Simulation summary

According to N12-SX, Ca3SiO in Imma (on the lattice of Sr3SiO) has a calculated band gap of 0.83 eV. When unstrained Ca3SiO (Imma) is measured, the band gap is 0.87 eV (powder, diffuse reflectance).

According to DFT-PBEsol, monoclinic Zn$_2$CdC$_3$N$_6$ in No. 12 (remark: doubtful) has a hole mass (harmonic mean over directions) of 0.828 m_e.

At the SevenNet-l3i5+D3(BJ) (machine-learned potential) level, Na4Be4AsP3 in I4mm (at 9 GPa) shows a volume of 13.9 Å³/atom.

At the BEEF-vdW level, trigonal Ir$_2$In$_3$ in No. 164 shows a lowest optical phonon at the zone centre (negative if imaginary) of 79.87 cm⁻¹.

According to DFT-PBEsol, monoclinic NaAgO$_2$ in No. 15 has a volume of 15.1 Å³/atom.

According to DFT-HSE06, ZnBiO2I in I4mm has a calculated band gap of 2.40 eV.

At the WC level, A15 V$_3$Ge in No. 223 (under uniaxial strain of +1.2% in the [110] direction) shows a density of states within about 0.2 eV of the Fermi level of 1.546 states/eV per atom.

According to DFT-r2SCAN, trigonal Te (tellurium) in No. 152 (at 2 GPa) has a shear modulus (Hill average) of 20.60 GPa, a Young's modulus (Hill average) of 51.42 GPa, an elastic constant C11 of 47.44 GPa, an elastic constant C12 of 13.59 GPa and an elastic constant C13 of 32.19 GPa. Experiment gives Te (P3121) at ambient pressure a Young's modulus of 41 GPa. Experiment gives Te (trigonal, P3121) at ambient pressure a shear modulus of 16 GPa, a C11 of 32.8 GPa (adiabatic), a C12 of 8.6 GPa (single crystal, constant electric field) and a C13 of 25 GPa (single crystal).

According to SevenNet-l3i5 (machine-learned potential), tetragonal BaGa$_2$O$_4$ (barium gallate) in No. 88 (remark: without LO-TO splitting) has a highest zone-center phonon frequency of 623 cm-1.

At the DFT-PBEsol level, rhombohedral Ga$_3$AlAs$_3$Sb in No. 160 shows an elastic constant C44 of 33.33 GPa, a Poisson's ratio (Hill average) of 0.255, a Vickers hardness (empirical estimate) of 5.662 GPa, a longitudinal speed of sound in a polycrystal of 4.773 km/s, a transverse speed of sound in a polycrystal of 2.737 km/s and an elastic Debye temperature of 313.1 K.

According to AM05, tetragonal YAu$_3$Ge in No. 99 has a density of states within about 0.2 eV of the Fermi level of 0.435 states/eV per atom.

At the DFT-PBEsol level, hexagonal CaAlAsO in No. 186 shows an elastic constant C13 of 41.27 GPa, an elastic constant C33 of 108.5 GPa, an elastic constant C44 of 41.39 GPa, a Poisson's ratio (Hill average) of 0.252, a longitudinal speed of sound in a polycrystal of 6.010 km/s and a transverse speed of sound in a polycrystal of 3.463 km/s.

At the HSE12 level, rhombohedral Ge$_7$S$_2$Se$_2$Te$_3$ in No. 166 shows a calculated smallest direct gap of 0.610 eV.

According to N12-SX, tetragonal Mg$_2$Ni in No. 140 has a calculated band gap of 0.00 eV.

At the DFT-r2SCAN level, trigonal BaV$_2$PdO$_8$ in No. 147 (+2% equibiaxial strain in (11$\bar{2}$0), other strain components zero) (remark: without LO-TO splitting) shows a highest zone-center phonon frequency of 938 cm-1.

According to DFT-r2SCAN, hexagonal CsYTe$_2$ in No. 194 has a mean electron effective mass of 0.49 m_e.